Simulation summary

α-Ta2C, +2% biaxial strain in the (0001) plane | PBE | volume 14.4 Å³ per atom [expt.: unstrained Ta2C (P-3m1): volume 13.77 Å³/atom (293 K, diffraction)]
NaAg3I4 (space group P-43m) | GFN1-xTB (tight binding) | volume 36.9 Å³ per atom
Pr3InN (space group Pm-3m) | PBEsol | volume 22.8 Å³ per atom [expt.: volume 25.14 Å³/atom (diffraction)]
TiSiO4 (space group P-3m1) | PBEsol | volume 20.2 Å³ per atom
Hg3Cd3SeTe5 (space group P3m1) | Stillinger-Weber (force field) | volume 32.8 Å³ per atom
Mn3FeSi4 (space group R3) | PBEsol | volume 11.0 Å³ per atom
Fe3Co10Pt (space group P3m1), -1% biaxial strain in the (0001) plane | PET-OMat-S (machine-learned potential) | volume 11.2 Å³ per atom
Fe6Co5Ni (space group Cmmm), +1% biaxial strain in the (001) plane | r2SCAN | volume 11.5 Å³ per atom
zinc-blende MgO | r2SCAN | volume 11.9 Å³ per atom [expt.: MgO (Fm-3m): volume 9.34 Å³/atom (diffraction)]
PtNiSi2 (space group Pmn2_1), +3% uniaxial strain along [010] | PBEsol | volume 13.6 Å³ per atom
PbHfO2S (space group P4/mmm), at 3 GPa | PET-OMat-S (machine-learned potential) | volume 17.2 Å³ per atom
Hf2ZrSe6 (space group P-31m) | LDA | volume 23.2 Å³ per atom